Calculations on CoPt [Pmma] with rSCAN (remark: doubtful: it includes the strain energy of another functional's geometry) yield a formation energy of -0.13 eV per atom. Measurements on CoPt (P4/mmm) find a formation enthalpy of -25 kJ/mol (thermochemical compilation). With PBE, we obtain for Ti2CrN3 [Immm] a longest distance from N to its first shell of neighbours of 2.153 Å.